First-principles data

According to OFR2, L12 MnNi3 in Pm-3m has a magnetization M of 1.26 Bohr magnetons per atom. In the lab, it shows a saturation moment per atom of 1.1 μB (Cu3Au type, 0 K, ordered).
At the v2-sregTM level, PtAlMo₆ in Pm3̄, #200 (periodic 1/1 multilayer) shows an electronic density of states near the Fermi level (within about 0.4 eV) of 0.733 states/eV per atom.
According to PET-OMat-S (machine-learned potential), Cu₂Ni₂Sr₂SiGe in P3m1, #156 (periodic 1/1 multilayer) has a formation energy of -0.36 eV atom⁻¹.
According to PET-OMat-S (machine-learned potential), TiCo2Si in Fm-3m has a formation energy of -0.68 eV atom⁻¹. Experiment gives it a formation enthalpy of -245 kJ/mol (give or take 0.018, at 298 K, by direct synthesis calorimetry).
At the LDA level, ferroelectric LiTaO3 in R3c (remark: doubtful: it includes the strain energy of another functional's geometry) shows a formation energy of -3.08 eV atom⁻¹. Experiment gives LiTaO3 (R3c) a formation enthalpy of -1416 kJ/mol, or -2.935 eV/atom (rhombohedral, powder, 298 K, oxide melt solution calorimetry with thermochemical cycle).
According to MS1, ZnCoFeSi in Pmma, #51 (periodic 2/2 multilayer) has a magnetization M of 0.02 Bohr magnetons per atom.
At the HSE06+D3(BJ) level, a sheet of InSb₂Se (2L, parallel, top-layer Sb over bottom-layer In) shows a computed energy band gap of 0.00 eV.
According to HSE03, TaBaO₃ in Pm3̄m, #221 has a computed energy band gap of 0.00 eV.
At the optB88-vdW level, Cr₄TiHf in F4̄3m, #216 (periodic 1/1 multilayer) shows an electronic density of states near the Fermi level (within about 0.4 eV) of 0.754 states/eV per atom.
According to HISS+SOC, ScMg₂N in R3̄m, #166 has a computed energy band gap of 0.00 eV.
According to PBEsol, Pb₂AgMgLa₄ in P4/mmm, #123 (periodic 3/3 multilayer) has an electronic density of states near the Fermi level (within about 0.4 eV) of 0.893 states/eV per atom.
According to rVV10, SnZrS₂Se₂ in Cm, #8 has an electronic density of states near the Fermi level (within about 0.4 eV) of 0.266 states/eV per atom.
At the LDA level, PtFe₂Ta in P4/mmm, #123 (remark: doubtful: it includes the strain energy of another functional's geometry) shows a formation energy of -0.37 eV atom⁻¹.
At the PBEsol level, Si₄N₄SO in Cm, #8 (remark: doubtful) shows a reciprocal of the direction-averaged inverse hole effective mass of 2.296 m₀.
At the r2SCAN level, Al₂IrLu in Cmcm, #63 shows a computed energy band gap of 0.00 eV.
At the TPSS level, GaAlTe₃ in Imm2, #44 (periodic 1/1 multilayer) shows a reciprocal of the direction-averaged inverse hole effective mass of 0.349 m₀ and a median energy of optical transitions of 4.463 eV.
According to SevenNet-l3i5 (machine-learned potential), Zr4TaWAu2 in Pmma (2 + 2 superlattice) has a formation energy of -0.23 eV atom⁻¹.
According to HSE06, A-type lutetium oxide has a reciprocal of the direction-averaged inverse hole effective mass of 0.817 m₀.
At the SOGGA level, BaAgSb in P63/mmc shows a C44 of 28.79 GPa, a Poisson's ratio (Voigt–Reuss–Hill average) of 0.237, a vL (polycrystal) of 3.565 km/s, a speed of sound (shear waves, polycrystal) of 2.092 km/s and a Debye temperature from elastic wave velocities of 222.6 K.
According to r2SCAN, α-ThSi2-type calcium disilicide has an electronic density of states near the Fermi level (within about 0.4 eV) of 0.258 states/eV per atom.
According to PET-MAD-S 1.6 (machine-learned potential), D022 niobium trialuminide in I4/mmm, #139 has an average volume per atom of 15.8 Å^3/atom.
According to PBEsol+DMFT, TaTi in Pmmn, #59 has a largest persistent d-electron local moment in the paramagnet of 0.199 μ_B, a max. d-shell μ_inst of 1.657 μ_B and a mass enhancement m*/m of 1.137.
At the HSE06 level, GaAuCuLaGe in P4̄m2, #115 (periodic 2/2 multilayer) shows an average volume per atom of 19.7 Å^3/atom.
At the r2SCAN level, Mo₆NbTa in P4/mmm, #123 (periodic 2/2 multilayer) shows an electronic density of states near the Fermi level (within about 0.4 eV) of 0.503 states/eV per atom.
According to rev-vdW-DF2, Ba2Sr2AgAuO4F2 in C2/m (4 + 4 superlattice) (remark: doubtful: it includes the strain energy of another functional's geometry) has a formation energy of -2.48 eV atom⁻¹.
According to r2SCAN+rVV10, CoIr₂Fe in P4/mmm, #123 (remark: doubtful) has a Debye temperature from elastic wave velocities of 351.5 K.
At the PET-MAD-S 1.6 (machine-learned potential) level, hafnium diantimonide in P4/nmm, #129 shows a C44 of 34.42 GPa, a Poisson's ratio (Voigt–Reuss–Hill average) of 0.305, a vL (polycrystal) of 3.860 km/s, a speed of sound (shear waves, polycrystal) of 2.046 km/s and a Debye temperature from elastic wave velocities of 235.3 K.
According to OFR2, 1T-niobium diselenide in P3̄m1, #164 has an electronic density of states near the Fermi level (within about 0.4 eV) of 0.544 states/eV per atom.
According to LDA, SnSi2Ge2C in Pm (1 + 1 superlattice) (remark: doubtful: differences from other cells or methods may come from unequal k-meshes, smearings or other settings) has an electronic density of states near the Fermi level (within about 0.4 eV) of 0.130 states/eV per atom.
At the r2SCAN level, Ti₃Ge in Pm3̄n, #223 shows an electronic density of states near the Fermi level (within about 0.4 eV) of 1.336 states/eV per atom.
At the HSE06 level, AgAuAl2S4 in P3m1 (3 + 3 superlattice) shows an average volume per atom of 18.3 Å^3/atom.
According to r2SCAN, Pd₃Cu₃Co₂ in Pmmm, #47 (periodic 1/1 multilayer) has a magnetization M of 0.58 Bohr magnetons per atom.